Simulation summary

Within r2SCAN+U, Tl2Mo4O13 (R3) is found to have a net moment of 0.00 μB per atom.

Within r²SCAN, Lu3BN (R-3m) is found to have a net moment of 0.00 μB per atom.

Within r²SCAN, Nb12RhGe3 (Fm-3) is found to have a volume of 17.0 Å³ per atom.

Within HSE, Be2Ge3O8 (C2/m) is found to have a calculated least direct gap of 4.08 eV.

Tm4S3 (Pm-3m) was studied in r²SCAN, where its density equals 8.31 g/cm³, its energy above competing phases equals 72 meV/atom and its states at Fermi level equals 0.39 per eV per atom.

Within GGA-PBEsol, the (210) surface plane of Mg3GaN (Pm-3m) is found to have a surface energy of 1.16 J/m².

Ta4WSb3As (Cm) was studied in r2SCAN+rVV10, where its density equals 12.52 g/cm³, its energy above competing phases equals 56 meV/atom, its cohesive energy equals 6.15 eV/atom and its states at Fermi level equals 0.34 per eV per atom.

Within r²SCAN, Fe2Co (P-3m1) is found to have a largest atomic moment of 2.84 μB, a magnetisation of 2.48 T, a size of the spin polarisation at Fermi level of 26 % and a lead of parallel spins over the best other order of 270 meV per magnetic atom. Experimentally, Fe2Co (phase not stated) has a saturation magnetisation of 2.43 T (298 K, saturation induction, approximate composition).

Within r²SCAN, ScV2MoC3H (C2/m) is found to have a net moment of 0.00 μB per atom.

The (100) surface plane of MgAl2Te4 (I-4) was studied in r²SCAN, where its ionization potential equals 5.63 eV.

HfZrAs2 (R-3m) (spin-orbit: if heavy) was studied in the bands' velocities (r2SCAN, with PBEsol's spin-orbit correction), where its plasma energy in r2SCAN, with any correction for spin-orbit coupling equals 5.84 eV.

The (11-20) surface plane of SrZn4Ge (P-6m2) was studied in r²SCAN, where its surface energy equals 0.63 J/m².

ScTa3O6 (R-3) was studied in r²SCAN, where its energy of formation equals -2.90 eV per atom.

Cu4GeO4 (I4_1/a) (temperature: 300) was studied in Boltzmann equation in the hybrid HSE06 (remark: relaxed again to a c axis 28% longer than its try's), where its mean lattice thermal conductivity at 300 K by the Boltzmann equation in HSE06 equals 4.07 W/(m K), its lattice thermal conductivity in its worst direction at 300 K by the Boltzmann equation in HSE06 equals 0.98 W/(m K), its ratio of the best direction's lattice thermal conductivity to the worst's at 300 K by the Boltzmann equation in HSE06 equals 5.73, its mean width of the phonons, as a share of their frequency, in HSE06 at 300 K equals 1.5 % and its share of the lattice thermal conductivity that is tunnelling between modes in HSE06 at 300 K equals 5.00 %.

Within r²SCAN, BaPbGe (Pnma) is found to have a volume of 34.5 Å³ per atom.

Na2Hf3S6 (C2/m) was studied in r²SCAN, where its shear modulus equals 34 GPa and its Young's modulus equals 84 GPa.

The (101) surface plane of HoScHg (Pnma) was studied in r²SCAN, where its work function equals 3.33 eV.

LiTaO3 (Pnma) was studied in r2SCANh, where its calculated band gap equals 4.07 eV. When LiTaO3 (R3c) is measured, the band gap is 4.7 eV.

AgCuZnSiTe4 (I-4) (temperature: 300) was studied in Boltzmann equation in PET-MAD, on a structure that the potential relaxed and DFT didn't, where its mean lattice thermal conductivity at 300 K by the Boltzmann equation in a learned potential equals 3.78 W/(m K), its lattice thermal conductivity in its best direction at 300 K by the Boltzmann equation in a learned potential equals 3.99 W/(m K), its lattice thermal conductivity in its worst direction at 300 K by the Boltzmann equation in a learned potential equals 3.36 W/(m K), its ratio of the best direction's lattice thermal conductivity to the worst's at 300 K by the Boltzmann equation in a learned potential equals 1.19, its mean lattice thermal conductivity with one isotope of each element at 300 K by the Boltzmann equation in a learned potential equals 3.84 W/(m K) and its mean width of the phonons, as a share of their frequency, at 300 K by the Boltzmann equation in a learned potential equals 1.51 %.

Within r²SCAN, the (10-11) surface plane of BaSr2PN (P6_3/mmc) (remark: perhaps lowered by a distortion) is found to have a surface energy of 0.62 J/m².

Within r²SCAN, Ba2Ag (R-3m) is found to have a width of the hyperbolic range of photon energy of 0.00 eV, a chroma C* of 28, a lightness L* of 82, a redness a* of -9, a yellowness b* of 26 and a least plasma energy over polarisations of 2.87 eV.

Within r²SCAN, Ag4Al (I4/m) is found to have a net moment of 0.00 μB per atom.

W2Se3S (P-6m2) was studied in r2SCAN+rVV10, where its shear modulus equals 39 GPa and its Young's modulus equals 95 GPa.

Ti2CuAl5 (Pmmm) was studied in GGA-PBEsol, where its bulk modulus equals 120 GPa.

Within r2SCAN+rVV10, the (111) surface plane of LaSnS (P4/nmm) is found to have a surface energy of 0.82 J/m².

Within LDA, CaCoB4 (Cmmm) is found to have a bulk modulus of 206 GPa.

MgSc2S4 (Fd-3m) was studied in r2SCAN+rVV10, where its volume equals 21.4 Å³ per atom. When it is measured, the volume is 21.43 Å³/atom (diffraction).

Within HSE, RbMgAsO4 (P2_1/m) is found to have a net moment of 0.00 μB per atom.

Lu2MoO6 (C2/c) (temperature: 300) was studied in HSE, where its lattice thermal conductivity along c at 300 K by the Boltzmann equation in HSE06 equals 2.72 W/(m K).

Within phonons at Γ and the response to a field (r2SCAN+rVV10), Cu9Sc5Se12 (Pm) is found to have a static permittivity, as AMSET was given it of 19.2 and a polar phonon's effective energy of 30 meV.

Within HSE06 with spin-orbit coupling where it matters, KZn4As2P (P4/mmm) is found to have a mean electron mass of 0.25 electron masses.

LiCr(TeO3)2 (P3) was studied in r2SCAN+U, where its energy of formation equals -1.66 eV per atom.